- SnGe7Pb4 (Cm, no. 8): DFT (LDA) V/N 27.5 Å3/atom
- ZrO2 (zirconium dioxide) (Pca2_1, no. 29), under biaxial strain of -1.2% in the (100) plane: DFT-PBE calculated direct gap Eg,dir 3.984 eV [measured: unstrained ZrO2 (monoclinic, P21/c): smallest direct gap 5.3 eV (electron energy loss spectroscopy)]
- GeC (germanium carbide) (P3m1, no. 156), under biaxial strain of -3% in the (0001) plane: DFT-PBEsol lowest optical phonon frequency at Γ (imaginary shown as negative) 56.76 cm-1, relative permittivity εr (electronic contribution, averaged over directions) 7.821, polarization-averaged long-wavelength refractive index 2.797, optical birefringence (extraordinary minus ordinary) 0.131
- sodium lithium tantalum oxide (NaLiTa2O6) (Pmm2, no. 25): MACE-MPA-0 (machine-learned potential) formation energy -2.81 eV/atom
- LaAgLi (P-6m2): DFT (LDA) calculated band gap 0.00 eV
- rubidium silver selenide (Rb5AgSe3) (P-62m, no. 189): PET-MAD-S 1.6 (machine-learned potential) lowest optical phonon frequency at Γ (imaginary shown as negative) 14.84 cm-1
- ZnSnO3 (zinc metastannate) (R3c, no. 161), under biaxial strain of +1% in the (0001) plane: DFT-PBE lowest optical phonon frequency at Γ (imaginary shown as negative) 98.71 cm-1
- CdAl2S4 (cadmium thioaluminate) (Fd-3m, no. 227), with the lattice vectors of ZnAl2S4: WC mh* (harmonic average over directions) 0.588 m_0
- GeSi3O8 (Immm, no. 71), uniaxial strain ε = -4.5% along [010]: DFT-PBEsol calculated direct gap Eg,dir 3.908 eV
- h-BN (P63/mmc), -2% uniaxial strain along [11-20]: rev-vdW-DF2 V/N 8.8 Å3/atom [measured: unstrained BN (P63/mmc): volume 9.04 Å³/atom (diffraction)]
- barium lead zirconium oxide (BaPbZr2O6) (Pmm2, no. 25): MACE-MPA-0 (machine-learned potential) bulk modulus K 137 GPa
- LiAg2Ge (Fm-3m): MACE-MPA-0 (machine-learned potential) lowest optical phonon frequency at Γ (imaginary shown as negative) 89.34 cm-1